MN15 gives MgPbS3SeSn2 (space group Pm) (remark: doubtful) a calculated direct band gap of 1.684 eV.
DD-r2SCANH predicts that InS (indium(II) sulfide) (space group Pnnm) (biaxial ε∥ = -3%, (010) plane) (remark: doubtful: the result may owe much to the strain of another method's geometry) has a calculated direct band gap of 2.569 eV. In the lab, unstrained InS (Pnnm) shows a smallest direct gap of 2.45 eV (single crystal, 290 K, electroreflectance).
HSE06 hybrid DFT gives Al3In2P5 (space group R3m) (constrained to the In2Al3As5 lattice) a calculated direct band gap of 1.907 eV.
DD-r2SCANH gives Pt2SeS (space group Fmmm) (-2.25% uniaxial strain along [100], other dimensions held) a calculated direct band gap of 1.013 eV.
revPBE0 gives GePdTi (space group F-43m) a calculated direct band gap of 2.728 eV.
HSE06 hybrid DFT gives F6Na2Pd (space group P-3m1) a calculated direct band gap of 4.349 eV.
SCAN+rVV10 predicts that AcHgIO6 (space group P312) (biaxial ε∥ = +3%, (0001) plane) has a calculated direct band gap of 1.733 eV.
evGW0@r2SCAN predicts that gamma-indium(II) selenide (space group R3m) has a calculated direct band gap of 1.380 eV. Experimentally, it has a smallest direct gap of 1.35 eV (rhombohedral).
LAK predicts that Sr2CdBi2 (space group Cmc21) (on the lattice of Sr2CdSb2) has a calculated direct band gap of 0.456 eV.
DFT (PBEsol) gives CsIO6Ti (space group P312) (biaxial ε∥ = -2%, (0001) plane) a calculated direct band gap of 2.144 eV.
PBEsol+D3(BJ) predicts that LaPbSbO6 (space group P312) (at 10 GPa) has a calculated direct band gap of 2.631 eV.
B1WC predicts that ZnO (zinc monoxide) (space group P63/m) has a calculated direct band gap of 2.482 eV. In experiments on ZnO (wurtzite, P63mc), the band gap is 3.37 eV.
N12 predicts that B-Ta2O5 (space group C2/c) (-1.5% biaxial strain in the (001) plane) has a calculated direct band gap of 3.454 eV. In experiments on unstrained Ta2O5 (Amm2), the band gap is 4.0 eV (powder, diffuse reflectance).
PBEsol+D3(BJ) gives C2Ga4SSe (space group I-4) a calculated direct band gap of 1.366 eV.
HSE06 hybrid DFT gives CdKLiTe2 (space group I-4m2) (constrained to the KLiMgTe2 lattice) a calculated direct band gap of 2.200 eV.
LC-ωPBE predicts that AgGa3As2Te2 (space group P-4m2) has a calculated direct band gap of 5.375 eV.
HSE06 hybrid DFT gives KS2Sc (space group R-3m) a calculated direct band gap of 3.727 eV.
B3PW91 gives Y2O2Te (space group I4/mmm) (+1.6% biaxial strain in the (110) plane) a calculated direct band gap of 3.442 eV.
HSE06 hybrid DFT predicts that CdMgSSe (space group Pmm2) (biaxial ε∥ = -0.75%, (001) plane) has a calculated direct band gap of 1.992 eV, an elastic strain energy of 1.020 meV atom⁻¹ and a mean in-plane stress σ∥ (positive = tensile) of -1.076 GPa.
TASK gives MgS6SeZn6 (space group R3m) a calculated direct band gap of 3.440 eV.
r2SCAN meta-GGA gives Al2As3Ga4Sb3 (space group P3m1) (remark: doubtful: the gap is so narrow that the bands may be crossed or inverted) a calculated direct band gap of 0.138 eV.
EV93 gives GeLi2PbS2Se2 (space group Fmm2) a calculated direct band gap of 2.422 eV.
GW (G0W0@PBEsol) gives Li6OTe2 (space group P-3m1) a calculated direct band gap of 2.564 eV.
HSE06 hybrid DFT predicts that AsB3PSb (space group P3m1) (+1.6% strain along the [0001] axis, no transverse cell relaxation) has a calculated direct band gap of 2.298 eV.